compound	space group	system	theory	remark	result	experimental value
Cs2LaAgI6	-	slab cut parallel to the (10-10) plane, roughly 7 Å in thickness, outermost I sites occupied by Br	PBEsol+D3(BJ)	-	ionization potential 5.1 eV	-
tetragonal MnAl	P4/mmm	-	BLYP	-	N(E) within ~0.4 eV of EF 0.603 states/eV per atom; spin polarization near the Fermi level -39.26 %; highest spin magnetic moment among all atomic sites 2.210 Bohr magnetons	MnAl (τ, P4/mmm): ordered moment 1.94 μB (for Mn)
hexagonal CsPbCO3F	P-6m2	-	r2SCAN	-	length of lattice vector a 5.414 Å; lattice constant c 4.985 Å	a = 5.389, c = 5.107 Å
Pt5In	Cmmm	(010) surface, 6.0 Å film	PBEsol	doubtful	N(E) within ~0.2 eV of EF 0.921 states/eV per atom	-
Ti2CF2	-	neutral missing Ti atom in a sheet, vs. pure elements, 45 atoms/cell	LDA	doubtful: it includes the strain energy of another functional's geometry	energy of formation 4.1 eV	-
Cu2Al3	P-3m1	Rh substituting for Cu, 1 in 18	HSE06	-	substitution energy E_sub -3.3 eV	-
rhombohedral Ag2GaAl4	R-3m	Pb on the Ag site, substitution level 1/8	PBEsol	-	N(E) within ~0.4 eV of EF 0.324 states/eV per atom	-
Sc5Ir4Pd	P4/mmm	-	PBEsol	-	volume 16 Å3/atom	-